First-principles data

HSE06@PBE gives M'-type yttrium orthotantalate (+6.75% shear strain between [010] and [100]) (remark: doubtful: the step to a band edge, which was taken from another method's bands, may not hold here) a computed band gap Eg of 5.97 eV. As measured, YTaO4 (P2/c) has an optical gap of 5.1 eV (at an unstated temperature, from absorption and luminescence, on a powder). MACE-MPA-0 (machine-learned potential) predicts that MgZnSnSiO6 in R3 has a min. optical phonon freq. at Γ (imag. as negative) of 131.5 cm-1.